First-principles data

crystal, space group, case, method, remark, result, lab value
MgZnW₂O₈ (magnesium zinc tungsten oxide), P2, pressurized to 8 GPa, PBE, -, longest distance from Zn to its first shell of neighbours 2.171 Å; change in volume -5.058 %, -
8H-ZnS, -, +2% (0001) biaxial strain, GLLB-SC, -, hole mass (harmonic mean over directions) 0.427 m_e, unstrained ZnS (phase not stated): hole mass = 0.58 m_e
Sr₂AgInO₄ (strontium silver indium oxide), P4/mmm, -, PBE, -, formation energy -1.79 eV per atom, -
LuSH, P4/nmm, on the lattice of LaSH, PBE, -, mean distance to the nearest neighbour 2.616 Å; mean distance from the Lu site to its 4 nearest neighbours 2.528 Å, -
Cu₃GeTe, Pmmm, -, PET-OMAD-S (machine-learned potential), -, lowest optical phonon at the zone centre (negative if imaginary) -101.2 cm⁻¹, -
SrCaHf₂O₆ (strontium calcium hafnium oxide), P4/mmm, pressurized to 6 GPa, LDA, -, volume 12.9 Å³ per atom, -
MoP, P-6m2, at 1.5 GPa, PBE, -, volume 14.5 Å³ per atom, MoP (P-6m2) at ambient pressure: volume = 14.35 Å³/atom (diffraction)
BAlN₂, P4/mmm, -, r2SCAN, doubtful, density of states within about 0.2 eV of the Fermi level 0.052 states/eV per atom, -
Ru₂AsSi, Fm-3m, -, LDA, -, volume 13.0 Å³ per atom, -
low quartz (SiO₂), -, -, LDA, without LO-TO splitting, highest zone-center phonon 1121 cm⁻¹, "highest zone-centre phonon = 1157 cm⁻¹ (1.5 K, infrared reflectivity fit)"
α-B, R-3m, -1.6% (10-10) biaxial strain, GW (G₀W₀@PBE), -, calculated band gap 1.85 eV, unstrained B (phase not stated): band gap = 1.53 eV (298 K)
PbHgTe₂ (lead mercury telluride), R-3m, -, PET-OMAD-S (machine-learned potential), -, lowest optical phonon at the zone centre (negative if imaginary) 48.27 cm⁻¹, -